Computed values

## YAB (Al₃B₄O₁₂Y) [No. 155]
B3LYP, Reuss's bound, as under hydrostatic pressure results
bulk elastic modulus: 187 GPa

## rock-salt YbS [Fm-3m]
r²SCAN+D4 results
bulk elastic modulus: 70 GPa
measured: bulk modulus = 72 GPa (powder, high-pressure X-ray diffraction)

## cubic BAs [F-43m]
PET-OMAD, Reuss's bound at 300 K, on a structure that the potential relaxed and DFT didn't results
bulk elastic modulus: 130 GPa
measured: bulk modulus = 148 GPa (cubic)

## hcp Co [No. 194]
PBEsol, Reuss's bound at 300 K, on the crystal relaxed again in that results
bulk elastic modulus: 233 GPa
measured: bulk modulus = 181.5 GPa

## HoPO4 [I41/amd]
vdW-DF-cx results
bulk elastic modulus: 155 GPa
measured: bulk modulus = 152 GPa (zircon, single crystal, 300 K, high-pressure single-crystal XRD)

## EuF2 [Fm-3m]
BLYP results
bulk elastic modulus: 63 GPa
measured: bulk modulus = 64.4 GPa (fluorite, 300 K, adiabatic, ultrasonic pulse)

## bixbyite In₂O₃
MS2 results
bulk elastic modulus: 162 GPa
measured: bulk modulus = 184 GPa (powder, synchrotron XRD in diamond anvil cell at room temperature)

## cubic CaF₃Rb
vdW-DF2 results
bulk elastic modulus: 51 GPa
measured: bulk modulus = 50 GPa (295 K, high-pressure neutron powder diffraction)

## K2Mg(CO3)2 [R-3m]
HSE06+D3 results
bulk elastic modulus: 67 GPa
measured: bulk modulus = 57 GPa (single crystal, synchrotron single-crystal XRD in a diamond-anvil cell)